Computed values

- NiGe [P213], on the lattice of RhGe: DFT (PBEsol) ⟨dNN⟩ 2.449 Å, average distance from the Ni site to its 13 nearest neighbors 2.771 Å
- FeC2N2S2 [C2/m, No. 12]: r2SCAN+rVV10 (remark: not the ground state) frequency of the lowest Γ-point optical mode (negative values denote imaginary frequencies) 125.3 cm⁻¹
- ordered BeTe0.75Se0.25 [Amm2, No. 38], +2% biaxial strain parallel to (010): AM05 E_strained − E_unstrained 5.283 meV/atom, average in-plane stress (σxx + σyy)/2 (tensile > 0) 1.922 GPa
- SrCu2SiS4 [I-42m], +3.6% biaxial strain in the (001) plane: SevenNet-0 (machine-learned potential) (remark: without LO-TO splitting) ω_max(Γ) 451 cm⁻¹
- ordered Si0.5Ge0.5 [R-3m, No. 166]: GFN1-xTB (tight binding) (remark: without LO-TO splitting) ω_max(Γ) 433 cm⁻¹ [experiment: Si0.5Ge0.5 (diamond-type random alloy, Fd-3m): highest zone-centre phonon 490 cm⁻¹ (film, 300 K, Raman scattering)]
- GeBiTe2Se [C2, No. 5], +0.5% biaxial strain parallel to (001): r2SCAN+D3(BJ) longest Ge bond length in the first coordination shell 2.594 Å, out-of-plane strain ε⊥ for the (001) orientation -0.424 %
- Au4Ge4Bi3Sb [P3m1, No. 156]: DFT (r2SCAN) heat of formation 0.12 eV atom⁻¹
- Hf2ZrS4Te2 [P3m1, No. 156], at 4 GPa: DFT (r2SCAN) average DOS within approximately ±0.2 eV of the Fermi level 0.208 states/eV per atom